| formula | space group | case | theory | cell volume per atom [Å3/atom] | measured |
|---|---|---|---|---|---|
| Cs2OsO2F4 | No. 12 | -2.4% uniaxial strain parallel to [001] | OFR2 | 17.9 | - |
| Sn5PbSi4Ge2 | P1 | - | MACE-MPA-0 (machine-learned potential) | 28.1 | - |
| NbPt4 | I4/m | - | GGA-PBEsol | 15.3 | - |
| SrScGa | No. 129 | - | rev-vdW-DF2 | 28.5 | - |
| Cu3Au-type CrPt3 | - | under biaxial strain of -0.75% in the (001) plane | LAK | 15.3 | unstrained CrPt3 (Pm-3m): volume 14.52 Å³/atom (diffraction) |
| ordered Ga0.2In0.8P0.4As0.6 | No. 119 | - | DFT-LDA | 25.4 | - |
| ordered Hf1.5Zr0.5Sn | No. 115 | - | GGA-PBEsol | 21.8 | - |
| ZrGeO4 | Cmmm | +0.75% biaxial strain in the (001) plane | rigid-ion Morse (force field) | 11.2 | unstrained ZrGeO4 (I41/a): volume 10.41 Å³/atom (diffraction) |
| Sr8Pt2PdAu | P-1 | - | GGA-PBEsol | 38.3 | - |
| half-Heusler NbIrGe | - | - | PBE0+SOC | 17.7 | NbIrGe (Pnma): volume 15.52 Å³/atom (diffraction) |
| WSi3C4 | Amm2 | - | HSE | 11.0 | - |
| Nb2O5 (niobium pentoxide) | No. 59 | - | r2SCAN+D3(BJ) | 13.9 | Nb2O5 (C2/c): volume 11.91 Å³/atom (diffraction) |
| NbW2MoSi8 | Cmmm | - | HSE | 13.6 | - |
| SrCa2AgN | P4/mmm | - | r²SCAN | 24.8 | - |
| Au3Ag | No. 25 | - | MS-PBEl | 17.0 | - |
| YTi2Al4 | I4/mmm | - | MACE-MPA-0 (machine-learned potential) | 18.2 | - |
| YGaO3 | No. 54 | - | r²SCAN | 12.6 | - |
| CaAuZn2Sn | No. 107 | - | r2SCAN+SOC | 21.3 | - |
| HfTi3Sn8 | P422 | - | PET-OMat-S (machine-learned potential) | 23.4 | - |
| ordered Cd0.5Zn0.5S | No. 115 | - | PET-OMat-S (machine-learned potential) | 23.0 | - |
| CuNi4Al5 | No. 123 | - | r²SCAN | 12.0 | - |
| ZrMoCN | No. 174 | - | r²SCAN | 12.2 | - |
| Cs3K2AgSb2 | No. 166 | - | PET-MAD-S 1.6+D3(BJ) (machine-learned potential) | 40.1 | - |
| RuPd5 | No. 189 | +1.5% uniaxial strain parallel to [11-20] | r2SCAN+rVV10 | 14.6 | - |
| Ta3NbN2 | P3m1 | - | optPBE-vdW | 13.7 | - |
| Au2P2SeS3 | P1 | - | r2SCAN+D3(BJ) | 22.1 | - |
| ordered ZnS0.4Se0.2Te0.4 | No. 8 | under biaxial strain of +1% in the (001) plane | Stillinger-Weber (force field) | 24.1 | - |
| Cs2Cu2Cl2IBr | Amm2 | +4.5% uniaxial strain along [001] | PET-MAD-S 1.6 (machine-learned potential) | 32.2 | - |
| SC16 gallium arsenide | No. 205 | +2% uniaxial strain parallel to [001] | Tersoff (force field) | 20.7 | unstrained GaAs (F-43m): volume 22.59 Å³/atom (diffraction) |
| Sc2S3 (scandium(III) sulfide) | No. 12 | - | r²SCAN | 21.4 | - |
| AgBC4P2N2 | No. 35 | - | r²SCAN | 22.5 | - |
| LiC2O2 | No. 12 | under biaxial strain of -1% in the (010) plane | HISS | 10.9 | - |